crystal & symmetry & case & observed & functional & remark & result \\
\hline
anticotunnite Li₂O & - & [001] axis strained uniaxially by +1.5% & unstrained Li2O (Fm-3m): volume = 8.18 Å³/atom (diffraction) & GGA-PBEsol & - & volume 7.7 Å³/atom \\
Ag₅Au₃ & Amm2 & - & - & BEEF-vdW & doubtful: it includes the strain energy of another functional's geometry & energy of formation -0.01 eV/atom \\
Ge3S4Te2 & P3m1 & - & - & rev-vdW-DF2 & - & energy of formation -0.18 eV/atom \\
MnCu₅Sb & P4/mmm & - & - & GGA-PBEsol & - & energy of formation 0.16 eV/atom \\
Ba2SrTlO & P4/mmm & - & - & HSE & - & density of states within about 0.2 eV of the Fermi level 0.488 states/eV per atom; shear modulus (Hill average) 21.09 GPa; Young's modulus (Hill average) 52.25 GPa; elastic constant C11 53.85 GPa; elastic constant C12 10.40 GPa; elastic constant C13 29.79 GPa \\
YMn₃In₉ & C2/m & - & - & HISS & - & density of states within about 0.4 eV of the Fermi level 0.359 states/eV per atom; spin polarisation near the Fermi level -17.85 %; largest spin moment on one atom 4.206 μB \\
CdZnGeSe₄ & I-4 & ε_biax = -1.5% in the (001) plane & - & TASK & - & mean electron mass 0.25 m_e \\
WPd₃ & P4/mmm & - & - & BEEF-vdW & - & density of states within about 0.2 eV of the Fermi level 0.791 states/eV per atom; mean Fermi velocity 4.572 10⁵ m/s \\
NaFeClBr₃ & P1 & same cell size and shape as AgFeClBr₃ & - & GGA-PBEsol & doubtful & mean electron mass 8.67 m_e \\
C₂F₆Br₅SeTa & Cmc2₁ & - & - & r2SCAN+D3(BJ) & doubtful & hole mass (harmonic mean over directions) 3.026 m_e \\
tetragonal CaTiO3 & I4/mcm & +1.5% uniaxial strain along [110], other dimensions held & - & r²SCAN & without LO-TO splitting & top optical phonon 831 cm-1 \\
Ca₂Co₂N₃ & C2/m & pressure: 20 GPa & - & GGA-PBEsol & - & density of states within about 0.2 eV of the Fermi level 0.750 states/eV per atom; largest spin moment on one atom 0.000 μB \\
Bi₄Sb₂S₉ & Cm & - & - & PET-OMat-S+D3(BJ) (machine-learned potential) & - & bulk modulus 36 GPa \\
Cs2MoI6 & P-3m1 & on the lattice of Cs2UI6 & - & M06-SX & - & largest spin moment on one atom 1.844 μB \\
CsRb₃P₂Cl₁₀ & Pmm2 & - & - & r²SCAN & - & energy of formation -1.50 eV/atom \\
Mn₃Ge & Pm-3m & [001] axis strained uniaxially by -3% & - & PBEsol+DMFT & - & largest lasting moment of a d shell in the paramagnet 2.085 μB; largest instantaneous moment of a d shell 2.692 μB \\
Nb₂Fe₃Co & P6₃/mmc & pressure: 8 GPa & - & GAM & - & density of states within about 0.4 eV of the Fermi level 1.195 states/eV per atom; spin polarisation near the Fermi level 0.01 %; largest spin moment on one atom 2.485 μB \\
Mn5Ga2Al & I4/mmm & - & - & GGA-PBEsol & not the ground state & volume 12.2 Å³/atom \\
Hg₈SSe₇ & P3m1 & - & - & Stillinger-Weber (force field) & - & shear modulus (Hill average) 19.41 GPa; Young's modulus (Hill average) 51.94 GPa; elastic constant C11 80.94 GPa; elastic constant C12 41.87 GPa; elastic constant C13 37.76 GPa; elastic constant C33 84.66 GPa \\
Ti2PtNiSi2 & R3m & +2.4% uniaxial strain along [11-20], other dimensions held & - & r²SCAN & - & onset of strong absorption (10 per μm) 1.565 eV; reflectance at 589 nm 55.42 %; refractive index at 589 nm 5.740; extinction coefficient at 589 nm 2.464; refractive index at 193 nm 1.909; extinction coefficient at 193 nm 2.492 \\
Mg₂HgZnSe₃S & Cm & pressure: 1.5 GPa & - & r²SCAN & - & volume 24.5 Å³/atom \\
Pt₃NiS₈ & R-3m & ε_biax = +0.8% in the (10-10) plane & - & HSE06+D3 & - & volume 19.4 Å³/atom \\
TiWO5 & Cm & - & - & GAM & - & hole mass (harmonic mean over directions) 2.386 m_e \\
Zr₂CrMnFe₂ & Cmcm & - & - & WC & doubtful & density of states within about 0.4 eV of the Fermi level 1.119 states/eV per atom; spin polarisation near the Fermi level -4.17 %; largest spin moment on one atom 1.397 μB \\